First-principles data

TiSn$_{5}$O$_{12}$ (space group P2/c) / DD-r2SCANH with spin-orbit coupling / calculated VBM–CBM gap: 4.9 eV
YAu$_{2}$Ga (space group Cmcm) / revTPSS / ρ$_{calc}$: 11.98 g/cm3 / N(E$_{F}$): 0.48 per eV per atom
Y2AlCr2F15 (space group R-3c) / r²SCAN / ρ$_{calc}$: 3.57 g/cm3 / energy relative to competing phases: 39 meV/atom / E$_{coh}$ per atom: 5.37 eV per atom
Mn$_{2}$IrAu (space group P4/nmm) / r²SCAN / magnetization M: 0.0 μ_B/atom
Na$_{6}$SeS$_{5}$ (space group P31m) / G0W0 with the Bethe-Salpeter equation (from r2SCAN) / lowest direct exciton energy (G0W0+BSE): 2.96 eV / calculated exciton binding energy included in the optical gap: 0.90 eV
Li$_{3}$Zn$_{2}$Be$_{2}$Al$_{3}$S$_{10}$ (space group P1) / r²SCAN / electron density-of-states effective mass: 0.45 m₀ / hole DOS mass: 1.93 m₀ / minimum energy separation to the next conduction band for states near the CBM: 0.15 eV / m*$_{e}$ along the lightest axis: 0.29 m₀ / largest principal value of the conduction-band effective mass tensor: 0.76 m₀ / splitting between the spin-up and spin-down conduction band minima: 0.00 eV
Mo$_{3}$Sb$_{5}$Te$_{2}$ (space group I4/mmm), H$_{\mathrm{i}}$ defect / r2SCAN+rVV10, against HSE06's band edges / donor ionization energy ΔE$_{D}$ from the conduction band edge: 0.17 eV / acceptor level position above E$_{v}$: 0.97 eV / distance of the deepest charge transition level from the closer band edge: 0.17 eV / H⁺ interstitial formation energy at the valence band edge: 0.94 eV
La$_{2}$NF (space group R-3m), (0001) face / RPBE / RPBE molecular adsorption energy of N$_{2}$: -1.26 eV
ZnBe2N2 (space group P-3m1) / HSE06 with spin-orbit coupling where it matters, at 300 K / conduction-band DOS effective mass from HSE06: 1.97 m₀
Ti$_{3}$S (space group Cmcm) / r²SCAN / elastic shear modulus: 80 GPa / E-modulus: 203 GPa
BPO4NH3 (space group P1), (-111) surface / r2SCAN+D4 / surface energy per unit area: 0.8 J/m²
Li$_{2}$Ni$_{2}$Ga$_{2}$Al (space group R-3m) / r²SCAN / bulk modulus B: 91 GPa
K$_{2}$BiInS$_{4}$ (space group P2/c) / DD-r2SCANH with spin-orbit coupling / DD-r2SCANH minimum direct gap minus fundamental gap: 0.32 eV
Ba$_{3}$CaBe$_{4}$(CN$_{2}$)$_{2}$N$_{4}$ (space group P4/nbm), site: Ba2 / an estimate of Ce³⁺'s light (PBEsol ΔSCF and a learned potential's force constants) / estimated Stokes shift of the Ce³⁺ emission: 0.33 eV / estimated spectral width of each of the two luminescence bands of trivalent cerium at room temperature: 234 meV
Fe$_{3}$Al$_{2}$O$_{2}$N (space group P-3m1) / r²SCAN (remark: the magnetic order is undecided) / site magnetic moment (max.): 2.93 μB / saturation magnetic polarisation J$_{s}$: 1.27 T / absolute value of the spin polarization at E$_{F}$: 60 % / energy advantage of parallel spin alignment over the best alternative arrangement: 0.0 meV per magnetic atom
AlSbO$_{4}$ (space group P2/c), (011) face / r²SCAN / surface energy per unit area: 1.6 J/m²
L21 Pd$_{2}$MnSn / r²SCAN / bulk modulus B: 141 GPa
C14 ZrOs$_{2}$, (10-12) face / r²SCAN / surface energy per unit area: 2.7 J/m²
LuSb3O9 (space group P21/m) / r²SCAN / average volume per atom: 12 Å^3/atom
Sr2Al(PO4)(OH)4 (space group I-4) / HSE06 / electron Fermi-surface complexity factor calculated with the HSE06 hybrid functional: 1 / HSE06 electron effective mass along the lightest direction: 0.46 m₀ / largest principal electron effective mass (HSE06): 0.49 m₀ / minimum vertical separation between the two lowest conduction bands near the CBM (HSE06): 1.47 eV / assured Fermi surface complexity factor for electrons from HSE06: 1 / assured m*$_{DOS}$,e (HSE06): 0.46 m₀
La$_{12}$Ru$_{36}$Si$_{23}$N (space group P-6m2) / r²SCAN / magnetization M: 0.0 μ_B/atom
BaSrMgWO$_{6}$ (space group F-43m) / r²SCAN / magnetization M: 0.0 μ_B/atom
Ga2MoO6 (space group P42/mnm) / r²SCAN / bulk modulus B: 220 GPa
Pb$_{8}$Cr$_{7}$OsO$_{32}$ (space group P1) / r²SCAN / ρ$_{calc}$: 6.34 g/cm3 / energy relative to competing phases: 17 meV/atom / E$_{coh}$ per atom: 4.72 eV per atom
Cu$_{2}$BeSiTeS$_{3}$ (space group Pc) / HSE06 / calculated minimum direct energy gap: 3.01 eV / ρ$_{calc}$: 4.28 g/cm3
Tc4CoIr3 (space group Amm2) / r²SCAN / average volume per atom: 14 Å^3/atom
RhPd3Bi8 (space group R-3), (02-21) surface / r2SCAN+rVV10 / E$_{vac}$ − E$_{F}$: 4.1 eV
ZnGa$_{7}$Al$_{7}$PbAs$_{16}$ (space group C2), (001) face / r²SCAN / surface energy per unit area: 0.8 J/m²
Dy2MgHfO6 (space group P21/c) / r²SCAN / ΔH$_{f}$: -3.7 eV per atom
Zn$_{20}$Ge$_{2}$Si$_{18}$AsN$_{39}$ (space group P1), V$_{\mathrm{Zn}}^{0}$ defect, under zinc-rich conditions / r²SCAN / defect formation enthalpy ΔH$_{f}$: 1.2 eV
Ca$_{26}$ThC$_{27}$Se$_{9}$ (space group P-6m2), carriers: holes / HSE06 with spin-orbit coupling where it matters, averaged at 300 K, over all directions / HSE06 mean hole effective mass m$_{h}$*: 1.54 m₀
CsZr$_{14}$Ga$_{4}$Si$_{8}$Bi$_{2}$ (space group Immm) / r²SCAN / magnetization M: 0.0 μ_B/atom